Calculated properties

r2SCAN meta-GGA run on Rb6Sr6Lu6Ag2SnTe7O42 (No. 148) finished: mean atomic volume = 13.7 Å³ per atom
r2SCAN meta-GGA run on GaOsO4 (No. 65) finished: mean atomic volume = 10.4 Å³ per atom
r2SCAN meta-GGA run on Ag12Au17 (No. 217) finished: crystal density = 14.96 g/cc, energy relative to competing phases = 94 meV atom⁻¹, cohesive energy = 3.15 eV/atom, DOS at the Fermi level = 0.24 per eV per atom
r²SCAN+rVV10 run on LaYNi2Te5 (No. 10) finished: crystal density = 7.12 g/cc, energy relative to competing phases = 186 meV atom⁻¹, cohesive energy = 4.33 eV/atom, DOS at the Fermi level = 0.45 per eV per atom
r2SCAN meta-GGA run on Al2VO4 (No. 74) finished: calculated E_gap = 1.27 eV
r2SCAN meta-GGA run on PmMn2Ge2 (No. 139) finished: mean atomic volume = 18.8 Å³ per atom
r²SCAN+rVV10 run on TiNb3Se6 (No. 182) finished: crystal density = 6.51 g/cc, energy relative to competing phases = -20 meV atom⁻¹, cohesive energy = 5.32 eV/atom, DOS at the Fermi level = 0.07 per eV per atom
r2SCAN meta-GGA run on Sr2In3N2 (No. 63) finished: crystal density = 6.21 g/cc, cohesive energy = 3.39 eV/atom, DOS at the Fermi level = 0.178 per eV per atom
r2SCAN meta-GGA run on TaW2N5 (No. 157) finished: crystal density = 12.12 g/cc, energy relative to competing phases = 79 meV atom⁻¹, cohesive energy = 6.68 eV/atom
r²SCAN+rVV10 run on NbP2Se7 (No. 66) finished: formation enthalpy = -0.36 eV/atom
r²SCAN+rVV10 run on HoOCl (No. 166) finished: formation enthalpy = -3.56 eV/atom [experimental value: HoOCl (P4/nmm): formation enthalpy -3.42 eV/atom (298 K)]
r²SCAN+rVV10 run on Cs3Sb2Br6Cl3 (No. 164) finished: mean atomic volume = 34.8 Å³ per atom
r2SCAN meta-GGA run on ZnHfMoO6 (No. 60) finished: mean atomic volume = 11.4 Å³ per atom
r²SCAN+U run on CoO (No. 20) finished: mean atomic volume = 9.7 Å³ per atom [experimental value: CoO (Fm-3m): volume 9.71 Å³/atom (diffraction)]
r²SCAN+U run on CeMnCl6 (No. 13) finished: crystal density = 3.14 g/cc, energy relative to competing phases = 66 meV atom⁻¹
r2SCAN meta-GGA run on CuIrO3 (No. 2) finished: formation enthalpy = -0.82 eV/atom